Computed values

cubic B6 Gd1 (space group Pm-3m, cubic) by HSE06+D3 => E_form -0.49 eV atom⁻¹
rock salt SnTe by B3LYP => isotropic shear modulus 26.4 GPa, E (polycrystalline average) 63.8 GPa, Poisson's ratio of a randomly oriented polycrystal 0.210, elastic stiffness constant C11 96.5 GPa, elastic stiffness constant C12 6.7 GPa, elastic stiffness constant C13 6.7 GPa [expt.: shear modulus 19.7 GPa (ultrasonic pulse echo), Young's modulus 51.2 GPa (ultrasonic pulse echo), Poisson's ratio 0.267 (isotropic average of measured elastic constants), C11 112.5 GPa (298 K), C12 7.5 GPa (298 K)]